First-principles data

Compound; Space group; System; measured; Functional; Remark; Result
monoclinic ordered In0.75Al0.25Sb0.75As0.25; Cm; -; -; PBEsol; without LO-TO splitting; highest zone-center phonon frequency 318 cm-1
tetragonal SnTiZr; P4/nmm; -; -; HSE06; -; theoretical band gap 0.00 eV
monoclinic InCuBeSe3; Cm; on the lattice of BeCuGaSe3; -; r2SCAN; -; theoretical smallest direct gap 0.972 eV
orthorhombic TlAgSe; Pnma; -; -; PBEsol; without LO-TO splitting; highest zone-center phonon frequency 161 cm-1
Heusler VGaFe2; -; -2.25% biaxial strain in the (001) plane, other dimensions held; -; r2SCAN; -; theoretical band gap 0.00 eV
rhombohedral Ga5N2As3; R3m; at 3 GPa; -; r2SCAN+D3(BJ)-ATM; -; volume 17.2 Å³/atom
rhombohedral Ga2Mg2O5; R3m; -; -; MACE-MPA-0+D3(BJ) (machine-learned potential); -; volume 11.1 Å³/atom
BaCuAl2; R-3m; on the lattice of BaPtAl2; -; r2SCAN; -; "density of states within about 0.2 eV of the Fermi level 0.732 states/eV per atom; mean Fermi velocity 4.285 10⁵ m/s; Drude plasma energy (mean over directions) 4.565 eV; resistivity times mean free path, ρλ (mean over directions) 13.72 10⁻¹⁶ Ω m²; resistivity times mean free path, ρλ (in the basal plane) 12.44 10⁻¹⁶ Ω m²; resistivity times mean free path, ρλ (along c) 17.28 10⁻¹⁶ Ω m²"
tetragonal Al2BaS4; I422; -; -; r2SCAN; -; formation energy -1.75 eV/atom
hexagonal BaNaP; P-62m; -; a = 7.94, c = 4.676 Å (diffraction); PBEsol; -; "lattice constant a 7.853 Å; lattice constant c 4.632 Å; density 3.852 g/cm³; mean distance to the nearest neighbour 3.088 Å"
CaYRh4; F-43m; -; -; PBEsol; -; theoretical band gap 0.00 eV
monoclinic BaSF; C2/m; -; volume = 22.68 Å³/atom (293 K, diffraction); LDA; -; volume 21.3 Å³/atom
Ag4Zn2Al; I4/mmm; -; -; r2SCAN; -; theoretical band gap 0.00 eV
orthorhombic BiSbIn2O6; Pmn21; +1% uniaxial strain along [001]; -; PBEsol; -; static dielectric constant 55.5
triclinic As4O7; P-1; -; -; MACE-MPA-0+D3(BJ) (machine-learned potential); -; "shear modulus (Hill average) 25.83 GPa; Young's modulus (Hill average) 62.01 GPa; Poisson's ratio (Hill average) 0.200; longitudinal speed of sound in a polycrystal 3.881 km/s; transverse speed of sound in a polycrystal 2.376 km/s; elastic Debye temperature 327.4 K"
SrMgZnGa2; I-4m2; at 1 GPa; -; PBEsol; -; lowest optical phonon at the zone centre (negative if imaginary) 93.14 cm⁻¹